DFT results

Calculations on the barium molybdenum oxide Ba2MoO4 (space group Immm, no. 71) with r2SCAN+U yield a bulk elastic modulus of 122 GPa. Calculations on the Sc-Mn-Co-Ga compound Sc2Mn2CoGa (space group C2/m, no. 12) with r2SCAN meta-GGA yield a volume of 16.2 Å³ per atom. Calculations on the beryllium tin nitride Be3SnN3 (space group P-31m, no. 162) with the learned potential PET-MAD, at its own relaxed structure and not DFT's yield a volume V after geometry optimisation with a machine-learned force field of 12.05 Å³ per atom, a formation energy ΔE_f with structures relaxed and evaluated by a machine-learned interatomic potential of -0.558 eV per atom and a MLIP energy above competing phases (MLIP-relaxed structures) of 313 meV atom⁻¹. With r2SCAN meta-GGA, we obtain for the iron cobalt boride Fe2Co2B (space group P4/nmm, no. 129) an E_f of -0.01 eV per atom. Calculations on the thorium titanium nitride ThTi6N2 (space group C2/m, no. 12) with r2SCAN meta-GGA (remark: the magnetic order is undecided) yield a highest magnetic moment on any atom of 0.12 μ_B, a saturation magnetic polarisation J_s of 0.04 T, an absolute spin polarisation at the Fermi level of 2 % and a FM stabilisation energy against the most favourable competing order of 0.0 meV per magnetic atom. Calculations on the Ca-Hf-Pd compound CaHf5Pd (space group C2/m, no. 12) with r2SCAN meta-GGA yield a density ρ of 10.71 g/cm^3, a ΔE vs. competing phases of 59 meV atom⁻¹ and an electronic DOS g(E_F) of 0.68 per eV per atom. With r2SCAN+U, we obtain for the potassium iron oxide KFeO2 (space group P212121, no. 19) a volume of 15.6 Å³ per atom. When KFeO2 (Pbca) is measured, the volume is 15.55 Å³/atom (diffraction). Calculations on the magnesium ruthenium oxide Mg4Ru2O9 (space group P-3c1, no. 165) with HSE06 hybrid DFT yield a computed minimum direct band gap of 2.85 eV.